crystal	symmetry	system	theory	remark	result	experimental value
Sc2GaAlN4	P4/mmm	(001)-plane biaxial strain: -2.4%	r²SCAN	-	computed band gap 0.70 eV	-
InGa5As6	P3m1	-	PET-OMat-S+D3(BJ) (machine-learned potential)	-	polycrystalline shear modulus in the Voigt-Reuss-Hill approximation 34.27 GPa; modulus of elasticity (Hill average) 87.03 GPa; C11 110.5 GPa; C12 44.87 GPa; C13 29.86 GPa; C33 137.8 GPa	-
MgHg4STe4	Imm2	-2% axial strain in the [001] direction	r²SCAN	-	first-shell Hg bond distance (max.) 2.842 Å; mean transverse strain ε_trans 0.784 %	-
Y6Al2N	Fm-3m	-	optB88-vdW	-	mean atomic volume 24.3 A^3/atom	-
Pb4Cd2Se3S3	C2	-	LDA	doubtful: it includes the strain energy of another functional's geometry	formation energy -0.52 eV/atom	-
Ca2MgBiAs	Cmc21	-	PET-OMat-S (machine-learned potential)	-	formation energy -0.86 eV/atom	-
calcium triphosphide	C2/m	fixed BaP3 cell	AM05	-	computed band gap 0.61 eV	-
Mg3Y3ZnSi2	P-62m	-	HSEsol	-	density of electronic states g(E) within roughly 0.2 eV on either side of the Fermi level 0.420 states/eV per atom	-
Ti2Ag2NiCuZn2	P-4m2	-	PBEsol	without LO-TO splitting	highest phonon wavenumber at q = 0 (without LO–TO splitting) 263 cm^-1	-
ScAsO4	Cmmm	-	LDA	-	formation energy -2.40 eV/atom	-
Sb6S3Se2Te4	Cm	-	rVV10	-	unit-cell parameter a 21.76 Å; length of lattice vector b 4.189 Å; c-axis length 10.32 Å; ρ 5.466 g/cm3; ⟨dNN⟩ 2.865 Å; β angle of the conventional unit cell 105.1 °	-
CaAuLi	Imm2	P = 4.5 GPa	PET-OMat-S (machine-learned potential)	-	mean atomic volume 20.2 A^3/atom	-
Ba3Lu4O9	R3	-	HSE06	-	computed Eg^dir 4.997 eV	band gap 5.64 eV (powder, diffuse reflectance)
TiNiSi2	P4/nmm	-	HSE06	-	C33 215.4 GPa; C44 123.0 GPa; VRH Poisson's ratio 0.250; isotropic aggregate VP 7.127 km s⁻¹; isotropic aggregate VS 4.114 km s⁻¹; θD from the mean sound velocity 576.7 K	-
SrRuSn3	I4mm	-	PBEsol	-	mean atomic volume 25.3 A^3/atom	-
La4SnSe3	I4/mmm	+0.8% axial strain in the [100] direction	PBEsol	-	frequency of the lowest Γ-point optical mode (negative values denote imaginary frequencies) 64.71 cm^-1	-
Be2SnGeP4	I-4	-	r²SCAN	-	formation energy -0.30 eV/atom	-
Sn2Pb2SSe2Te	Pmm2	-	PET-MAD-S 1.6 (machine-learned potential)	-	formation energy -0.49 eV/atom	-
K2ScBiTe4	P2/m	-	AM05	-	mean atomic volume 34.3 A^3/atom	-
CdHfN2	R-3m	(0001)-plane biaxial strain: -0.8%	HSE06	-	computed Eg^dir 3.313 eV; E_strain 2.542 meV per atom; average in-plane stress (tensile positive) -3.917 GPa	-
BaAlGaPo4	I222	-	r²SCAN	-	mean atomic volume 38.5 A^3/atom	-
SrCaPb2TeSeS2	Pm	-	r²SCAN-L	-	formation energy -1.39 eV/atom	-
Au3TaSe2Te2	Cmm2	-	HSE06	-	computed Eg^dir 2.037 eV; direction-averaged hole mass mh (harmonic mean) 0.350 mₑ	-
YScCu4	C2/m	-	HSE06	-	mean atomic volume 16.7 A^3/atom	-
HfPdAgAl	F-43m	P = 10 GPa	HSE06	-	mean atomic volume 16.0 A^3/atom	-
SrCaNH	R3m	-	r²SCAN	-	electron band mass 0.70 mₑ	-
Ta2WMoP4	P-6m2	-	vdW-DF2	-	mean atomic volume 16.4 A^3/atom	-
CsCuC2	P4/mmm	-	vdW-DF3-opt2	-	formation energy 0.26 eV/atom	-
Ag5BiF8	C2/m	fixed Ag5InF8 cell	PBEsol	-	computed band gap 1.29 eV	-
HgZn4Se4Te	Imm2	-	LDA	-	direction-averaged hole mass mh (harmonic mean) 0.130 mₑ; polycrystalline shear modulus in the Voigt-Reuss-Hill approximation 25.85 GPa; modulus of elasticity (Hill average) 68.41 GPa; VRH Poisson's ratio 0.323; isotropic aggregate VP 3.981 km s⁻¹	-
LaScPt2	Amm2	-	PBEsol	-	formation energy -1.06 eV/atom	-
Sc3Tl2InS6	C2/m	-	PBEsol	doubtful	average electronic part of the relative permittivity 9.971; polarization-averaged long-wavelength refractive index 3.158	-